DFT results

- ZnPS3, neutral P vacancy in a sheet, 30-atom cell: HSE06 (remark: doubtful) IP 5.79 eV
- BaZn2Sb2 [No. 164]: r2SCAN formation energy -0.63 eV/atom
- Nb2Co2In [No. 127]: PET-OMat-S (machine-learned potential) stiffness matrix element C44 77.89 GPa, Poisson's ratio νH in the Hill approximation 0.334, isotropic aggregate VP 5.359 km s⁻¹, polycrystalline shear wave velocity 2.676 km s⁻¹, Debye temperature ΘD from the average sound velocity 357.9 K
- SiC3O8 [No. 5]: SevenNet-0 (machine-learned potential) G_VRH 49.62 GPa, Hill-averaged Young's modulus 123.7 GPa, largest normal-mode wavenumber at the simulation cell's Brillouin-zone center 1227 1/cm, Poisson's ratio νH in the Hill approximation 0.246, isotropic aggregate VP 7.604 km s⁻¹, polycrystalline shear wave velocity 4.411 km s⁻¹
- Na2TiNi2S4 [C2/m], (010) surface, 5.2 Å film: HSE06 maximum spin magnetic moment on a single atom 1.120 Bohr magnetons
- Pb2SnSe2Te [No. 156], neutral antisite tin on the lead sublattice (next to 3 Se and 3 Te), 24 atoms per supercell, pure elements as reference: WC (remark: doubtful: it includes the strain energy of another functional's geometry) ΔEf 0.22 eV
- Nb2Te [No. 129]: vdW-DF3-opt1 D(E) averaged from about 0.2 eV below to about 0.2 eV above EF 0.781 states/eV per atom
- YSc4Pd5 (110) [No. 123], 7.0 Å thick film: PBEsol workfunction 3.64 eV
- ordered Ta0.5Nb0.5W2Mo5 [No. 123]: HSE06 D(E) averaged from about 0.4 eV below to about 0.4 eV above EF 0.372 states/eV per atom, energy relative to the composition-weighted average of NbW2Mo5 and TaW2Mo5 in their I4/mmm forms -0.146 meV/atom
- BaScCuSe3 [P21/m], (010) surface, 8.0 Å film: TM IP 4.71 eV
- B11 TiAg [P4/nmm]: rMS-RPBEl D(E) averaged from about 0.4 eV below to about 0.4 eV above EF 0.531 states/eV per atom
- AgHg2GaSe4 [No. 121]: PET-OMat-S (machine-learned potential) G_VRH 15.62 GPa, Hill-averaged Young's modulus 42.00 GPa, stiffness matrix element C11 57.98 GPa, stiffness matrix element C12 39.35 GPa, stiffness matrix element C13 38.72 GPa, stiffness matrix element C33 54.62 GPa
- CsHg2GaTe4 [I222], (001) surface, 14.1 Å film: HSE06 γ_surf 0.08 J/m^2
- ZrSeTe [No. 8], two-dimensional (2D) nanosheet, 2 ML: LDA workfunction 5.24 eV
- CrPt5 [No. 123]: MGGAC theoretical bandgap 0.00 eV
- Sc3In2Al3N8 [R3m]: rMS-RPBEl (remark: doubtful: it includes the strain energy of another functional's geometry) formation energy -0.88 eV/atom
- CaZnSiGeN4 [No. 82]: PBEsol Debye temperature ΘD from the average sound velocity 539.2 K
- VMo2S4 [P-1], Ti substituting for V, 1 in 4: r2SCAN (remark: doubtful: it includes the strain energy of another functional's geometry) substitution energy -0.76 eV
- In2Ga5PAs6 [R3m], neutral O interstitial, 42-atom cell, from the pure elements: HSE06 ΔEf -0.92 eV
- Cd2HgSe3 [No. 146], zinc on the cadmium site (site 2 of 2), 1/8 substitution: r2SCAN substitution energy -0.09 eV
- YIrSi3 [I4mm], (100) surface, 6.2 Å film: HSE06 (remark: doubtful: it includes the strain energy of another functional's geometry) γ_surf 1.41 J/m^2
- TiPo [No. 194]: LDA average volume per atom 22.4 Å^3/atom [measured: volume 22.66 Å³/atom (diffraction)]
- LaYPdCu [F-43m]: HSEsol+SOC theoretical bandgap 0.00 eV
- Ba2Rh2Zn (11-20) [No. 166], 6.7 Å thick film: PBEsol D(E) averaged from about 0.2 eV below to about 0.2 eV above EF 0.797 states/eV per atom
- SrSnO3 [No. 11], hydrogen on the oxygen site (site 2 of 3), 1/18 substitution: r2SCAN total magnetic moment per cell 1 Bohr magnetons, maximum spin magnetic moment on a single atom 0.203 Bohr magnetons
- Co3NiCu3 [No. 160]: PBEsol average volume per atom 10.8 Å^3/atom
- Sc2ZrN3 [Immm]: SevenNet-l3i5 (machine-learned potential) formation energy -1.91 eV/atom
- Pd2Se3 [No. 167], sulfur on the selenium site, 1/24 substitution: MACE-MPA-0 (machine-learned potential) substitution energy 0.20 eV
- CaMgAuIn [Cmc21], (010) surface, 10.4 Å film: TM (remark: doubtful: it includes the strain energy of another functional's geometry) γ_surf 0.88 J/m^2
- FePt2Ni, film, in (100) orientation,, ~9 Å thick: rev-vdW-DF2 D(E) averaged from about 0.2 eV below to about 0.2 eV above EF 1.151 states/eV per atom, spin polarization ratio near the Fermi energy -44.86 %, maximum spin magnetic moment on a single atom 3.106 Bohr magnetons
- ordered W0.375Mo0.625 [No. 25], niobium on the molybdenum site (site 3 of 5), 1/20 substitution: r2SCAN cell parameter a 3.160 Å, unit cell dimension b 4.473 Å, c-axis lattice parameter 8.947 Å, average distance from the impurity site to the 8 nearest atoms 2.755 Å, volume change per atom 0.395 %
- ScAsTe [Pnma], (010) surface, 3.9 Å film: WC (remark: doubtful: it includes the strain energy of another functional's geometry) γ_surf 0.80 J/m^2